{"formula": "AsFI2", "sg": "Cm", "xc": "rev-vdW-DF2", "atomic volume [Å3/atom]": 31.2}
{"formula": "Sn7S5Se2", "sg": "R-3m", "case": "P = 4 GPa", "xc": "GGA-PBEsol", "atomic volume [Å3/atom]": 23.0}
{"formula": "rubidium palladium hydride (Rb2PdH6)", "sg": "Fm-3m", "xc": "PET-MAD-S 1.6 (machine-learned potential)", "atomic volume [Å3/atom]": 17.0}
{"formula": "cadmium sulfide", "sg": "P3m1", "xc": "SevenNet-l3i5 (machine-learned potential)", "atomic volume [Å3/atom]": 26.2, "observed": "CdS (F-43m): volume = 24.81 Å³/atom (diffraction)"}
{"formula": "vanadium selenide (V5Se4)", "sg": "I4/m", "case": "P = 4 GPa", "xc": "PET-OMat-S (machine-learned potential)", "atomic volume [Å3/atom]": 15.5}
{"formula": "Cs3Na6SbAs2O12", "sg": "I222", "xc": "HSE06", "atomic volume [Å3/atom]": 17.5}
{"formula": "intermetallic WCrNi6", "sg": "Pmm2", "case": "uniaxial strain ε = -2% along [010]", "xc": "GGA-PBEsol", "atomic volume [Å3/atom]": 10.9}
{"formula": "PbCd2SSe2", "sg": "Cm", "xc": "GGA-PBEsol", "atomic volume [Å3/atom]": 29.9}
{"formula": "bismuth monotelluride", "sg": "Fm-3m", "case": "-0.75% (001) biaxial strain", "xc": "r²SCAN", "atomic volume [Å3/atom]": 33.4, "observed": "unstrained BiTe (Fm-3m): volume = 33.85 Å³/atom (diffraction)"}
{"formula": "intermetallic CuPdAu2In", "sg": "P3m1", "xc": "HSE06", "atomic volume [Å3/atom]": 18.3}
{"formula": "Sn2SiSe3S", "sg": "Cm", "case": "Cm atomic arrangement with 33% mixed pairs", "xc": "MACE-MPA-0 (machine-learned potential)", "atomic volume [Å3/atom]": 30.8}
{"formula": "ordered Sr0.25Ca0.75Au", "sg": "P3m1", "xc": "GGA-PBEsol", "atomic volume [Å3/atom]": 28.9}
{"formula": "SrBaHf2O6", "sg": "P4/mmm", "xc": "SevenNet-0 (machine-learned potential)", "atomic volume [Å3/atom]": 14.5}
{"formula": "intermetallic Sr4Ag3Sn", "sg": "Pmm2", "xc": "GGA-PBEsol", "atomic volume [Å3/atom]": 31.3}
{"formula": "In4SnC2Te", "sg": "P-6m2", "xc": "WC", "atomic volume [Å3/atom]": 20.3}
{"formula": "ordered SnS0.25Se0.25Te0.5", "sg": "Cmmm", "xc": "PET-MAD-S 1.6 (machine-learned potential)", "atomic volume [Å3/atom]": 29.6}
{"formula": "C18H10Br2N2O4", "sg": "P2_1/c", "case": "P = 0.5 GPa", "xc": "r²SCAN+D3(BJ)", "atomic volume [Å3/atom]": 10.7, "observed": "C18H10Br2N2O4 (P21/c) at ambient pressure: volume = 11.87 Å³/atom (293 K, diffraction)"}
{"formula": "CaZnSiGeN4", "sg": "I-4", "case": "+2% biaxial strain in the (001) plane", "xc": "GGA-PBEsol", "atomic volume [Å3/atom]": 11.9}
{"formula": "ordered In0.2Al0.8As0.8Sb0.2", "sg": "I-4m2", "case": "+1.6% (001) biaxial strain", "xc": "MACE-MPA-0 (machine-learned potential)", "atomic volume [Å3/atom]": 26.0}
{"formula": "PbHgTe2", "sg": "P4/mmm", "xc": "r²SCAN", "atomic volume [Å3/atom]": 31.5}
{"formula": "strontium stannate", "sg": "Imma", "case": "P = 2.5 GPa", "xc": "r²SCAN", "atomic volume [Å3/atom]": 13.1, "observed": "SrSnO3 (Pnma) at ambient pressure: volume = 13.07 Å³/atom (diffraction)"}
{"formula": "AlB2-type molybdenum diboride", "case": "uniaxial strain ε = -1% along [1-100]", "xc": "HISS", "atomic volume [Å3/atom]": 8.5, "observed": "unstrained MoB2 (P6/mmm): volume = 8.36 Å³/atom (diffraction)"}
{"formula": "tantalum titanium molybdenum silicide (Ta2TiMoSi4)", "sg": "Pmm2", "case": "uniaxial strain ε = +1% along [010]", "xc": "HISS", "atomic volume [Å3/atom]": 15.0}
{"formula": "AgIn3N2Se2", "sg": "P-4m2", "xc": "SG4", "atomic volume [Å3/atom]": 20.5}
{"formula": "Ti2GaC MAX phase", "sg": "P6_3/mmc", "case": "uniaxial strain ε = +2.4% along [0001]", "xc": "MS-PBEl", "atomic volume [Å3/atom]": 13.9}
{"formula": "BaRhRuSn2", "sg": "P4/nmm", "xc": "SCAN", "atomic volume [Å3/atom]": 23.1}
{"formula": "Ag2CuAsSe4", "sg": "Ama2", "xc": "GGA-PBEsol", "atomic volume [Å3/atom]": 23.2}
{"formula": "intermetallic ZrNb3Os", "sg": "R3m", "xc": "r²SCAN", "atomic volume [Å3/atom]": 17.6}
{"formula": "Zr6Al2PN", "sg": "C2/m", "xc": "HSE06", "atomic volume [Å3/atom]": 18.9}
{"formula": "Nb2SbO7F", "sg": "Cmmm", "case": "+3% biaxial strain in the (001) plane", "xc": "SevenNet-l3i5 (machine-learned potential)", "atomic volume [Å3/atom]": 13.2}
{"formula": "Pd5Bi", "sg": "Cmme", "case": "+0.75% uniaxial strain along [100]", "xc": "r²SCAN", "atomic volume [Å3/atom]": 16.4}
{"formula": "Hf2N2Se", "sg": "P6_3/mmc", "xc": "GGA-PBEsol", "atomic volume [Å3/atom]": 14.7}